| Crystal | Symmetry | Case | Functional | Result | experiment |
|---|---|---|---|---|---|
| M'-type gadolinium orthotantalate | - | W_Gd, 1 out of 4 | HSE03 | calculated largest spacing between adjacent energy levels near the Fermi level 3.367 eV; calculated energy of the lowest unoccupied state relative to the highest occupied state 1.753 eV; net spin magnetization integrated over the cell 24 μ_B; largest atomic spin magnetic moment 6.925 μ_B | - |
| TlMo2O2Cl7 | Pmmn | neutral Cl vacancy (site 2 of 3), 24-atom cell | r2SCAN+rVV10 | calculated largest spacing between adjacent energy levels near the Fermi level 0.718 eV; calculated energy of the lowest unoccupied state relative to the highest occupied state 0.106 eV | - |
| skippenite (Bi2Se2Te) | R-3m | - | revM06 | calculated largest spacing between adjacent energy levels near the Fermi level 2.808 eV; calculated energy of the lowest unoccupied state relative to the highest occupied state 2.808 eV | Bi2Se2Te (alloy, R-3m): band gap 0.25 eV (ARPES at 10-80 K) |
| Zr3WN6 | Cmc21 | Mo substituting for W, 1 in 4 | B3LYP+SOC | calculated largest spacing between adjacent energy levels near the Fermi level 3.085 eV; calculated energy of the lowest unoccupied state relative to the highest occupied state 3.085 eV | - |
| orthorhombic Ga3K | F222 | - | hybrid DFT (HSE06) | calculated largest spacing between adjacent energy levels near the Fermi level 0.532 eV; calculated energy of the lowest unoccupied state relative to the highest occupied state 0.532 eV | - |
| antifluorite Mg2Ge | Fm-3m | Be substituting for Mg, 1 in 32 | hybrid DFT (HSE06) | calculated largest spacing between adjacent energy levels near the Fermi level 0.502 eV; calculated energy of the lowest unoccupied state relative to the highest occupied state 0.502 eV | undoped Mg2Ge (cubic, Fm-3m): band gap 0.55 eV |
| γ-gallium monoselenide | - | Cr_Se (site 1 of 2), 1 out of 14 | HISS | calculated largest spacing between adjacent energy levels near the Fermi level 0.588 eV; calculated energy of the lowest unoccupied state relative to the highest occupied state 0.000 eV; net spin magnetization integrated over the cell 4 μ_B; largest atomic spin magnetic moment 4.130 μ_B | undoped GaSe (R3m): band gap 2.0 eV |
| stannite CZGeS | - | - | SOGGA | calculated largest spacing between adjacent energy levels near the Fermi level 0.502 eV; calculated energy of the lowest unoccupied state relative to the highest occupied state 0.502 eV | band gap 2.25 eV (stannite, 300 K, direct) |